{"formula": "monoclinic AlLaSe3", "sg": "C2/m, #12", "case": "sulfur-on-selenium substitution (next to 2 Al), 1 in 18", "xc": "HSE06", "calculated widest gap near the Fermi level [eV]": 1.968, "calculated gap between filled and empty levels [eV]": 1.968}
{"formula": "K3NaAg2As2", "sg": "Pm", "case": "Cs substituting for K (next to 4 Ag, 4 As, 4 K and 3 Na), 1 in 12", "xc": "LDA", "calculated widest gap near the Fermi level [eV]": 0.826, "calculated gap between filled and empty levels [eV]": 0.826}
{"formula": "trigonal Ga3In5P4As4", "sg": "P3m1, #156", "xc": "HSE06", "remark": "doubtful: the result may owe much to the strain of another method's geometry", "calculated widest gap near the Fermi level [eV]": 0.858, "calculated gap between filled and empty levels [eV]": 0.858}
{"formula": "trigonal PbSe", "sg": "P-3m1, #164", "case": "neutral selenium on the lead site, 36-atom cell", "xc": "r²SCAN", "remark": "doubtful: the cell's symmetry or starting geometry may have kept it from a lower structure", "calculated widest gap near the Fermi level [eV]": 0.458, "calculated gap between filled and empty levels [eV]": 0.000, "experiment": "undoped PbSe (Fm-3m): band gap = 0.28 eV (300 K)"}
{"formula": "HP3-SiS2", "case": "chromium-on-silicon substitution, 1 in 8", "xc": "HSE06", "remark": "doubtful", "calculated widest gap near the Fermi level [eV]": 1.612}
{"formula": "2H-CuScO2", "sg": "P63/mmc, #194", "case": "cerium-on-scandium substitution, 1 in 8", "xc": "HISS", "remark": "doubtful", "calculated widest gap near the Fermi level [eV]": 3.295, "experiment": "undoped CuScO2 (phase not stated): optical gap = 3.3 eV"}
{"formula": "monoclinic Zn2Hg2S3Se", "sg": "Cm, #8", "xc": "BLYP", "calculated widest gap near the Fermi level [eV]": 0.587, "calculated gap between filled and empty levels [eV]": 0.587}
{"formula": "cubic perovskite TiSrO3", "xc": "TASK", "calculated widest gap near the Fermi level [eV]": 2.741, "calculated gap between filled and empty levels [eV]": 2.741, "experiment": "band gap = 3.3 eV (perovskite)"}
{"formula": "monoclinic B4PAs2Sb", "sg": "Cm, #8", "case": "neutral phosphorus on the antimony site, 48-atom cell", "xc": "HSE06", "calculated widest gap near the Fermi level [eV]": 1.509, "calculated gap between filled and empty levels [eV]": 1.509}
{"formula": "monoclinic Ga2In3Sc3N8", "sg": "P2/m, #10", "case": "neutral scandium vacancy (site 2 of 2), 32-atom cell", "xc": "N12-SX", "remark": "doubtful", "calculated widest gap near the Fermi level [eV]": 1.343}
{"formula": "Hf2Sn2S5Se3", "sg": "Pm", "case": "Cl substituting for S (site 2 of 5), 1 in 10", "xc": "r2SCAN+rVV10", "calculated widest gap near the Fermi level [eV]": 0.990, "calculated gap between filled and empty levels [eV]": 0.000}
{"formula": "monoclinic CrCa2PO7", "sg": "Cm, #8", "case": "neutral oxygen vacancy (site 2 of 5), 33-atom cell", "xc": "r²SCAN", "calculated widest gap near the Fermi level [eV]": 0.886, "calculated gap between filled and empty levels [eV]": 0.339}
{"formula": "CsRb4Br5", "sg": "Immm", "xc": "r2SCAN+D4", "calculated widest gap near the Fermi level [eV]": 4.861, "calculated gap between filled and empty levels [eV]": 4.861}
{"formula": "trigonal W2SSe3", "sg": "P3m1, #156", "case": "chromium-on-tungsten substitution (site 4 of 4), 1 in 12", "xc": "HSE06", "calculated widest gap near the Fermi level [eV]": 1.243, "calculated gap between filled and empty levels [eV]": 1.243}
{"formula": "orthorhombic Mg2SiO4", "sg": "Cmc21, #36", "xc": "SOGGA11", "calculated widest gap near the Fermi level [eV]": 5.277, "calculated gap between filled and empty levels [eV]": 5.277, "experiment": "Mg2SiO4 (forsterite, Pnma): optical gap = 7.5 eV (single crystal, onset of absorption, possibly excitonic, band gap may be higher, optical transmission)"}
{"formula": "scheelite WSrO4", "xc": "B3LYP", "calculated widest gap near the Fermi level [eV]": 6.470, "calculated gap between filled and empty levels [eV]": 6.470}
{"formula": "rhombohedral TlAgNa2F6", "sg": "R3, #146", "case": "neutral thallium vacancy, 40-atom cell", "xc": "DSH", "calculated widest gap near the Fermi level [eV]": 5.653, "calculated gap between filled and empty levels [eV]": 5.653, "net spin moment of the cell [μB]": 3, "largest spin moment on one atom [μB]": 0.718}
{"formula": "γ-GaSe", "sg": "R3m", "case": "Ta substituting for Se (site 1 of 2), 7.14% Ta", "xc": "HSEsol", "remark": "doubtful", "calculated widest gap near the Fermi level [eV]": 0.479, "experiment": "undoped GaSe (R3m): band gap = 2.1 eV (Photoluminescence)"}
{"formula": "wurtzite-stannite CdCu2GeS4", "xc": "DD-r2SCANH", "calculated widest gap near the Fermi level [eV]": 1.702, "calculated gap between filled and empty levels [eV]": 1.702, "experiment": "band gap = 2.05 eV (orthorhombic)"}
{"formula": "tetragonal TiNdNaO4", "sg": "P4/nmm, #129", "xc": "HSE06", "remark": "doubtful", "calculated widest gap near the Fermi level [eV]": 4.062}
{"formula": "GaAl3PAs3", "sg": "Amm2", "case": "Pb substituting for Al (next to 4 As), 1 in 18", "xc": "revTPSS", "calculated widest gap near the Fermi level [eV]": 1.193, "calculated gap between filled and empty levels [eV]": 0.000}
{"formula": "CdHg3ZnTe5", "sg": "C2", "case": "Bi substituting for Hg (site 2 of 3), 1 in 9", "xc": "HSE06", "calculated widest gap near the Fermi level [eV]": 0.868, "calculated gap between filled and empty levels [eV]": 0.000}
{"formula": "monoclinic Pb7S5Se2", "sg": "C2/m, #12", "case": "indium-on-lead substitution (site 1 of 4), 1 in 21", "xc": "SG4", "calculated widest gap near the Fermi level [eV]": 0.419, "calculated gap between filled and empty levels [eV]": 0.000}
{"formula": "monoclinic AlAsSe3", "sg": "C2/m, #12", "case": "neutral selenium vacancy (next to 3 Al), 30-atom cell", "xc": "TASK", "calculated widest gap near the Fermi level [eV]": 1.153, "calculated gap between filled and empty levels [eV]": 1.153}
{"formula": "CsRbAuP", "sg": "P21/m", "xc": "OFR2", "calculated widest gap near the Fermi level [eV]": 0.859, "calculated gap between filled and empty levels [eV]": 0.859}
{"formula": "rhombohedral NbKO3", "case": "nickel-on-niobium substitution, 25% Ni", "xc": "DD-RSH-CAM", "remark": "doubtful", "calculated widest gap near the Fermi level [eV]": 1.874, "calculated gap between filled and empty levels [eV]": 1.184, "net spin moment of the cell [μB]": 1, "largest spin moment on one atom [μB]": 1.720}
{"formula": "Ba6ZrS8", "sg": "Fm-3m", "xc": "SCAN0", "calculated widest gap near the Fermi level [eV]": 4.087, "calculated gap between filled and empty levels [eV]": 4.087}
{"formula": "orthorhombic ZnCdMg2Te4", "sg": "Pmm2, #25", "case": "neutral tellurium vacancy (next to 2 Cd and 2 Mg), 32-atom cell", "xc": "SG4", "calculated widest gap near the Fermi level [eV]": 1.763, "calculated gap between filled and empty levels [eV]": 1.763}
{"formula": "In7AlAs8", "sg": "R3m", "xc": "HSE06", "calculated widest gap near the Fermi level [eV]": 0.565, "calculated gap between filled and empty levels [eV]": 0.565}
{"formula": "wurtzite GaP", "sg": "P63mc, #186", "case": "boron-on-gallium substitution, 1 in 18", "xc": "HSE06", "calculated widest gap near the Fermi level [eV]": 2.019, "calculated gap between filled and empty levels [eV]": 2.019, "experiment": "GaP (P63mc): band gap = 2.19 eV (nanostructure, film, 10 K, photoluminescence excitation)"}
{"formula": "orthorhombic Ti3Ba4O10", "sg": "Fmm2, #42", "case": "sulfur-on-oxygen substitution (site 2 of 4), 1 in 20", "xc": "DD-RSH-CAM", "calculated widest gap near the Fermi level [eV]": 4.181, "calculated gap between filled and empty levels [eV]": 4.181}
{"formula": "orthorhombic La2OS2", "sg": "Ibam, #72", "case": "arsenic-on-oxygen substitution, 1 in 6", "xc": "HSE06", "calculated widest gap near the Fermi level [eV]": 1.031, "calculated gap between filled and empty levels [eV]": 0.000}